compound; symmetry; case; functional; remark; result; experiment
S1 Se1 Sn2; R-3m; -; DFT (PBE); -; "second-order elastic constant C44 43.87 GPa; Poisson's ratio ν_H in the Hill approximation 0.250; v_L (polycrystal) 4.092 km s⁻¹; v_t (polycrystal) 2.363 km s⁻¹; Debye temperature Θ_D from the average sound velocity 261.6 K"; -
Mg1 Se3 Te3 Zn5; P3m1; -; PET-OMat-S (machine-learned potential); -; "second-order elastic constant C44 16.04 GPa; Poisson's ratio ν_H in the Hill approximation 0.305; v_L (polycrystal) 3.818 km s⁻¹; v_t (polycrystal) 2.023 km s⁻¹; Debye temperature Θ_D from the average sound velocity 223.8 K"; -
w-indium(III) nitride; -; at 3 GPa; GFN1-xTB (tight binding); -; second-order elastic constant C44 22.85 GPa; InN (P63mc): C44 55 GPa (film, grazing-incidence inelastic x-ray scattering)
N1 P1 Sn2; R-3m; -; PET-OMat-S (machine-learned potential); -; "second-order elastic constant C44 47.17 GPa; Poisson's ratio ν_H in the Hill approximation 0.306; v_L (polycrystal) 4.745 km s⁻¹; v_t (polycrystal) 2.511 km s⁻¹; Debye temperature Θ_D from the average sound velocity 319.2 K"; -
S1 Se1 Zn2; P-4m2; -; MACE-MPA-0 (machine-learned potential); -; "second-order elastic constant C44 40.60 GPa; Poisson's ratio ν_H in the Hill approximation 0.302; v_L (polycrystal) 4.682 km s⁻¹; v_t (polycrystal) 2.493 km s⁻¹; Debye temperature Θ_D from the average sound velocity 296.2 K"; -
cinnabar-type cadmium telluride; -; constrained to the HgTe lattice; PET-MAD-S 1.6 (machine-learned potential); doubtful; "second-order elastic constant C44 16.39 GPa; Poisson's ratio ν_H in the Hill approximation 0.305; v_L (polycrystal) 2.999 km s⁻¹; v_t (polycrystal) 1.587 km s⁻¹; Debye temperature Θ_D from the average sound velocity 164.2 K"; "unstrained CdTe (F-43m): Debye temperature 162 K; unstrained CdTe (zincblende, F-43m): Poisson's ratio 0.41, longitudinal speed of sound 3.4 km/s (300 K), transverse speed of sound 1.7 km/s (300 K)"
ScYAl2O6; P-3m1; -; MACE-MPA-0+D3(BJ) (machine-learned potential); -; "second-order elastic constant C44 140.4 GPa; Poisson's ratio ν_H in the Hill approximation 0.290; v_L (polycrystal) 8.396 km s⁻¹; v_t (polycrystal) 4.564 km s⁻¹; Debye temperature Θ_D from the average sound velocity 679.7 K"; -
sodium telluride (Na2Te); P6_3/mmc; at 0.5 GPa; MACE-MPA-0+D3(BJ) (machine-learned potential); -; "second-order elastic constant C44 18.32 GPa; Poisson's ratio ν_H in the Hill approximation 0.302; v_L (polycrystal) 3.596 km s⁻¹; v_t (polycrystal) 1.915 km s⁻¹; Debye temperature Θ_D from the average sound velocity 216.5 K"; -
YMg3Si2; P6/mmm; -; PET-OMat-S (machine-learned potential); -; second-order elastic constant C44 40.70 GPa; -
divanadium nitride (V2N); I4_1/amd; -; PET-MAD-S 1.6 (machine-learned potential); -; second-order elastic constant C44 100.4 GPa; -
In1 N3 Y2; P-3m1; constrained to the Sc2InN3 lattice; PET-OMat-S (machine-learned potential); -; "second-order elastic constant C44 151.6 GPa; Poisson's ratio ν_H in the Hill approximation 0.304; v_L (polycrystal) 7.881 km s⁻¹; v_t (polycrystal) 4.181 km s⁻¹; Debye temperature Θ_D from the average sound velocity 607.2 K"; -
C1 Ge3 Ru4; R3; -; PET-OMat-S (machine-learned potential); -; "second-order elastic constant C44 43.94 GPa; Poisson's ratio ν_H in the Hill approximation 0.340; v_L (polycrystal) 5.138 km s⁻¹; v_t (polycrystal) 2.530 km s⁻¹; Debye temperature Θ_D from the average sound velocity 352.8 K"; -